Calculated properties

CsGdTe3Zn (#63) by PBE → calculated band gap 0.95 eV; vs experiment: band gap = 2.13 eV (single crystal, single-crystal optical absorption)